W<sub>3</sub>N<sub>8</sub> (Cmmm), (100) in-plane biaxial strain of +0.5% by DFT-PBE => lattice constant a 6.647 Å, lattice constant b 10.46 Å, lattice constant c 3.922 Å, density 8.081 g/cm³, mean distance to the nearest neighbour 1.973 Å, shortest distance from W to its first shell of neighbours 1.961 Å
NbTa<sub>2</sub>C<sub>3</sub> (C2/c) by DFT-PBE => volume 11.2 Å³ per atom
ordered Ge<sub>0.25</sub>Si<sub>0.75</sub>O<sub>2</sub> (Immm) by MACE-MPA-0 (machine-learned potential) => volume 8.5 Å³ per atom
ZnCd<sub>2</sub>SeTe<sub>2</sub> (Imm2), shear strain of +2.25% between the [010] and [001] directions by DFT (LDA) => hole mass (harmonic mean over directions) 0.133 m_e, energy relative to the unstrained cell 1.090 meV/atom, shear stress 0.538 GPa
cubic CsSnBr3 (Pm-3m), +2% uniaxial strain along [110] by GLLB-SC => mean electron mass 0.20 electron masses
ReMoSe<sub>4</sub>, 2D sheet, ε<sub>biax</sub> = -1% in plane by DFT (LDA) => mean distance to the nearest neighbour 2.482 Å, height between the outermost atoms 3.597 Å, shortest distance from Se to its first shell of neighbours 2.465 Å, longest distance from Se to its first shell of neighbours 2.548 Å
InGaO3 (Cm), -1.5% biaxial strain in the (100) plane by DFT-PBE => volume 12.5 Å³ per atom [observed: unstrained InGaO3 (P63/mmc): volume = 11.42 Å³/atom (diffraction)]
ordered AgGa<sub>0.25</sub>Al<sub>1.75</sub> (R3m) by MACE-MPA-0 (machine-learned potential) => bulk modulus 71 GPa